Simulation summary

TiNbMo in Fmm2, #42 / DFT-r2SCAN / formation enthalpy: -0.03 eV/atom
orthorhombic GdAlO<sub>3</sub> / DFT-HSE06 / calculated lowest direct bandgap: 6.83 eV; vs experimental value: optical gap = 7.08 eV (host exciton energy)
Sr3Zn4Ge4 in Immm, (013) surface / DFT-r2SCAN / electron work function: 3.04 eV
LaUO<sub>4</sub> in I4<sub>1</sub>/amd, #141 / DFT-r2SCAN / Wulff-averaged surface energy: 0.522 J m⁻² / Wulff area fraction of the main facet family: 100 % / flatness of the Wulff polyhedron: 1.02 / elongation ratio of the Wulff shape: 1 / degree of sphericity of the equilibrium crystal habit: 0.85 / formation energy of a 5-nanometer particle: -3.617 eV/atom